Formula, Space group, System, lab value, Functional, Cell volume per atom [Å³/atom]
Mo6PtAl, P-4m2, +3% uniaxial strain along [100], -, GGA-PBEsol, 15
AlGaMn₂, Pmmm, "AFM, alternating (010) planes", -, RPBE, 14
K2TaNbO6, Fm-3m, -, -, GGA-PBEsol, 13
In₂LaN₃, P-3m1, -, -, PET-OMAD-S (machine-learned potential), 14
orthorhombic perovskite SnSrO₃, Pnma, -, volume = 13.07 Å³/atom (diffraction), SevenNet-l3i5 (machine-learned potential), 14
ZrSiC₂, P3m1, "P3m1 configuration, 12% heteroatomic pairs", -, GGA-PBE, 13
GeSi₂O₆, C222, "ε_[001] = +1%, uniaxial", -, GGA-PBE, 15
C40 CrSi₂, P6₂22, -, volume = 12.02 Å³/atom (diffraction), rSCAN, 12
monoclinic ZrO₂, P2₁/c, "(001) biaxial strain, ε = +2.25%", "unstrained ZrO2 (P21/c): volume = 11.73 Å³/atom (298 K, diffraction)", GGA-PBE, 12
Ga₂TlLa₃Mg₃, P-6, -, -, PET-OMAD-S (machine-learned potential), 25
CsCl-type GaRu, -, -, volume = 13.64 Å³/atom (diffraction), r²SCAN, 14
NbHf₅N₆, C2/m, "(001) biaxial strain, ε = +1.5%", -, PET-OMat-S (machine-learned potential), 12